DFT results

HSE03 predicts that Ca2FeNbO6 (P4/mmm) has a maximum atom-resolved spin moment of 4.246 Bohr magnetons.
GGA-PBE predicts that CoTa2B2 (P4/mbm) has a maximum atom-resolved spin moment of 1.070 Bohr magnetons.
GGA-PBE predicts that Ru11MnC4 (Amm2) has a maximum atom-resolved spin moment of 2.590 Bohr magnetons.
HSE predicts that PVO4 (Cmmm) (lattice fixed to that of PNbO4) (remark: doubtful: the k-mesh, or the interpolation on it, may be too coarse) has a maximum atom-resolved spin moment of 1.006 Bohr magnetons. Experiment gives unstrained PVO4 (Cmcm) an ordered moment of 0.8 μB (for V, 2 K, neutron powder diffraction).
vdW-DF2 predicts that CoMgO2 (P3m1) (remark: not the ground state) has a maximum atom-resolved spin moment of 2.583 Bohr magnetons.
GGA-PBE predicts that MnCdS2 (Cm) (uniaxial [100] strain of +2.4%) has a maximum atom-resolved spin moment of 4.199 Bohr magnetons, a total energy per atom referenced to zero strain of 2.001 meV atom⁻¹ and a tension-positive uniaxial stress of 1.202 GPa.
r²SCAN predicts that cubic iron(III) fluoride (Pm-3m) (+1.6% isotropic strain within the (001) plane) has a maximum atom-resolved spin moment of 4.353 Bohr magnetons, a total energy per atom referenced to zero strain of 5.713 meV atom⁻¹ and an average in-plane stress (σ_xx + σ_yy)/2 (tensile > 0) of 4.388 GPa. As measured, unstrained FeF3 (pyrochlore, Fd-3m) has an ordered moment of 3.32 μB (for Fe, neutron diffraction).
r²SCAN gives MnCd2B2O6 (P-1) a maximum atom-resolved spin moment of 4.570 Bohr magnetons.
PBE+D3(BJ) predicts that VZrHfS6 (P3m1) has a maximum atom-resolved spin moment of 1.148 Bohr magnetons.
GGA-PBE predicts that Li2FeP2S6 (P312) (+0.5% biaxial strain in the (0001) plane) has a maximum atom-resolved spin moment of 3.399 Bohr magnetons.
HSE predicts that VGaTe4 (P2/m) (uniaxial [001] strain of -1.5%) has a maximum atom-resolved spin moment of 1.885 Bohr magnetons.
PW91 gives VZrF6 (I4/mmm) a maximum atom-resolved spin moment of 2.465 Bohr magnetons.